DFT results

GW (G0W0@PBE) gives Fe2P-type BaCl2 a calculated smallest direct gap of 6.738 eV. SevenNet-l3i5 (machine-learned potential) gives Cu6AlGe (Pmm2) (+2% biaxial strain in the (100) plane) a volume of 12.8 Å³/atom. PBE+D3(BJ) gives tetragonal CsPbBr2I (P4/mmm) (P4/mmm-ordered) a calculated band gap of 1.28 eV. DFT (PBE) gives rutile MgF2 ((001) plane strained biaxially by +0.8%) a static permittivity of 5.5. As measured, unstrained MgF2 (P42/mnm) has a static permittivity of 5.5. SevenNet-l3i5 (machine-learned potential) gives Ag2BC2 (I4/mmm) a shear modulus (Hill average) of 11.86 GPa, a Young's modulus (Hill average) of 34.23 GPa, an elastic constant C11 of 145.6 GPa, an elastic constant C12 of 133.1 GPa, an elastic constant C13 of 62.44 GPa and an elastic constant C33 of 126.5 GPa. RPBE predicts that orthorhombic V3O2F4 (Pmn21) (remark: doubtful: the gap is so narrow that the bands may be inverted) has a hole mass (harmonic mean over directions) of 4.200 m_e. EAM (force field) gives MoAl2 (P4/mmm) (+1.5% biaxial strain in the (001) plane) an energy relative to the unstrained cell of 2.725 meV/atom and a mean in-plane stress, positive in tension of 1.306 GPa. DFT (PBE) gives monoclinic Na6STeCl2 (C2) a hole mass (harmonic mean over directions) of 1.317 m_e. HSE06@PBE predicts that monoclinic Ge5SiN8 (Pm) (ε_[010] = +0.5%, uniaxial) has a calculated smallest direct gap of 3.994 eV. GFN1-xTB (tight binding) predicts that trigonal NbWMo2S8 (P3m1) (+2% biaxial (0001) strain at constant perpendicular cell length) has a density of states within about 0.4 eV of the Fermi level of 0.246 states/eV per atom, an energy relative to the unstrained cell of 8.274 meV/atom and a mean in-plane stress, positive in tension of 3.616 GPa. DFT (PBE) predicts that monoclinic Ag3Cu9Sn4 (Pm) (ε_[001] = +1.5%, uniaxial) (remark: doubtful) has a density of states within about 0.4 eV of the Fermi level of 0.262 states/eV per atom and an energy relative to the unstrained cell of 0.617 meV/atom. AM05 predicts that rhombohedral PbSnAsBi (R3m) has a density of states within about 0.2 eV of the Fermi level of 0.384 states/eV per atom and a mean Fermi velocity of 6.743 10⁵ m/s. WC gives monoclinic LaTaO4 (P2/c) (uniaxial [001] strain of +1%, laterally clamped) a hole mass (harmonic mean over directions) of 1.874 m_e, an energy relative to the unstrained cell of 1.089 meV/atom and a uniaxial stress, positive in tension of 2.528 GPa. DFT (PBEsol) gives Ca2HfVO6 (P4/mmm) an energy of formation of -2.97 eV/atom. DFT-LDA predicts that cubic Ge3As4 (P-43m) has a shear modulus (Hill average) of 33.13 GPa, a Young's modulus (Hill average) of 83.65 GPa, an elastic constant C11 of 91.45 GPa, an elastic constant C12 of 42.23 GPa, an elastic constant C44 of 40.44 GPa and a Poisson's ratio (Hill average) of 0.262. PW91 gives trigonal Sn5SiGe6 (P31m) ((0001) plane strained biaxially by -1%) a volume of 28.1 Å³/atom. SevenNet-l3i5 (machine-learned potential) gives tetragonal Ba3HfZr2O9 (P4/mmm) (remark: without LO-TO splitting) a top optical phonon of 696 cm-1. DFT-LDA predicts that trigonal Mg8S3Se3Te2 (P3m1) has a mean electron mass of 0.21 m_e. PET-OMAD-S (machine-learned potential) gives monoclinic La4Y2O9 (C2/m) ((001) plane strained biaxially by +1.6%) (remark: doubtful: it relaxed to a cell whose proportions differ from the given one's by over 8%) a volume of 15.6 Å³/atom. B3LYP gives WTeMo2O12 (P4) (-2.25% biaxial strain in the (100) plane) a calculated smallest direct gap of 2.304 eV. SevenNet-0 (machine-learned potential) predicts that RuCoNi2Al5 (Pmm2) (at 4 GPa) has a volume of 14.3 Å³/atom. DFT (PBEsol) gives an ultrathin sheet of Sn3Se5S a mean electron mass of 0.33 m_e. DFT (PBE) predicts that YLaTa2O8 (C2) has a density of 7.463 g/cm³, a mean distance to the nearest neighbour of 1.987 Å, a lattice constant a of 7.154 Å, a lattice constant b of 11.31 Å, a lattice constant c of 5.146 Å and a β of the conventional cell of 129.9 °. DFT (r2SCAN) gives monoclinic WMo3Te8 (Pm) ((001) plane strained biaxially by +1.5%) a density of states within about 0.4 eV of the Fermi level of 0.318 states/eV per atom. DFT (PBE) predicts that orthorhombic MgZn2O3 (Imm2) has a lowest optical phonon at the zone centre (negative if imaginary) of 115.7 cm⁻¹, a mean electronic relative permittivity of 4.124 and a long-wavelength refractive index (mean over directions) of 2.031. DFT (PBEsol) gives rhombohedral BaHgO2 (R-3m) an energy of formation of -1.68 eV/atom. DFT (PBE) gives delta-WN (P-6m2) a volume of 10.4 Å³/atom. When it is measured, the volume is 10.23 Å³/atom (diffraction). optB88-vdW predicts that cubic La2CdS4 (Fd-3m) has a calculated smallest direct gap of 0.962 eV. Experimentally, La2CdS4 (Th3P4 type, I-43d) has a band gap of 2.6 eV. DFT (PBE) gives monoclinic RuRh (C2/m) (+1.6% biaxial (100) strain at constant perpendicular cell length) a mean distance to the nearest neighbour of 2.694 Å, a shortest distance from Ru to its first shell of neighbours of 2.686 Å and a longest distance from Ru to its first shell of neighbours of 2.776 Å. SevenNet-0 (machine-learned potential) gives tetragonal RuCuAl2 (P4/mmm) a shear modulus (Hill average) of 29.58 GPa, a Young's modulus (Hill average) of 83.86 GPa, an elastic constant C11 of 215.3 GPa, an elastic constant C12 of 129.9 GPa, an elastic constant C13 of 149.4 GPa and an elastic constant C33 of 252.9 GPa. r2SCAN+SOC predicts that PtPd2 (Cmmm) (remark: doubtful) has a density of states within about 0.4 eV of the Fermi level of 1.440 states/eV per atom. PET-MAD-S 1.6 (machine-learned potential) predicts that tetragonal Ni2NH (P-4m2) (external pressure of 4 GPa) has a volume of 8.2 Å³/atom.